Computed values

crystal & space group & system & expt. & theory & result \\
\hline
C15 LuRh2 & - & - & volume = 16.58 Å³/atom (diffraction) & DFT-r2SCAN & volume per atom 17 Å³/atom \\
Zr4Sb5 & No. 193 & - & - & DFT-r2SCAN & volume per atom 23 Å³/atom \\
LiBaAl3N4 & No. 87 & - & - & DD-r2SCANH with spin-orbit coupling & Eg^dir − Eg (DD-r2SCANH) 0.22 eV \\
TmPt4In & No. 216 & - & - & DFT-r2SCAN & volume per atom 18 Å³/atom \\
Be2Ge2As3P & No. 5 & - & - & DFT-r2SCAN & formation energy per atom -0.3 eV per atom \\
chalcopyrite lithium gallium ditelluride (102) & - & - & - & DFT-r2SCAN & surface formation energy 0.3 J m-2 \\
BaSrC3 & P21/m & - & - & DFT-HSE06 & calculated Eg 0.8 eV \\
FeNi3 & P63/mmc & - & - & DFT-r2SCAN & bulk modulus K 212 GPa \\
PrBi8Fe7(BO3)16 & No. 146 & - & - & r2SCAN+U & volume per atom 11 Å³/atom \\
Cu2C3S3 & No. 2 & - & - & DFT-r2SCAN & volume per atom 15 Å³/atom \\
TaRh & No. 123 & - & - & DFT-r2SCAN & average vacancy-set energy 2.22 eV \\
B5C3N4 & No. 166 & neutral vacant nitrogen site, N-rich conditions & - & DFT-r2SCAN & formation energy E_f 6.4 eV \\